## ZrMoO4 (P-421m)
r2SCAN meta-GGA results
remark: the magnetic order is undecided
magnetic moment: 0.00 μB/atom

## orthorhombic barium nickel oxide (Ba3Ni2O5) (No. 51)
r²SCAN+U results
theoretical density: 5.92 g/cc
energy above the convex hull of competing phases: 54 meV/atom

## cubic francium silver indium fluoride (Fr2AgInF6) (No. 225)
r²SCANh results
average volume per atom: 19.0 Å³/atom

## CrVO4 (P41)
r²SCAN+U results
calculated band gap: 0.75 eV
observed: CrVO4 (Cmcm): optical gap = 2.62 eV (from a Tauc plot for direct transitions, at room temperature, by optical absorption, on a pressed polycrystalline pellet)

## CSb7 (C2/m)
r²SCAN+rVV10 results
theoretical density: 6.39 g/cc
energy above the convex hull of competing phases: 124 meV/atom
E_coh per atom: 3.29 eV atom⁻¹
total density of states (TDOS) at E_F: 0.08 per eV per atom

## orthorhombic strontium indium nitride (SrInN) (No. 63), ISPIN = 1
r2SCAN meta-GGA results
average volume per atom: 20.1 Å³/atom

## monoclinic hafnium titanium boride (Hf5Ti2B2) (No. 4)
r2SCAN meta-GGA results
largest atom-resolved magnetic moment: 0.67 μB
magnetic polarization J: 0.00 T
unsigned degree of spin polarisation at E_F: 0.00 %
E(lowest non-FM order) − E(FM): -6 meV per magnetic atom

## orthorhombic manganese nickel silicide (Mn2Ni3Si3) (No. 63)
r2SCAN meta-GGA results
theoretical density: 6.60 g/cc
energy above the convex hull of competing phases: 86 meV/atom
E_coh per atom: 4.73 eV atom⁻¹
total density of states (TDOS) at E_F: 0.43 per eV per atom